C18H22N4O4 (P-1): theory against experiment

Volume: expt.: 9.19 Å³/atom (120 K, diffraction); 9.08 Å³/atom (120 K, diffraction) | calculated: r²SCAN+rVV10 8.63 Å³/atom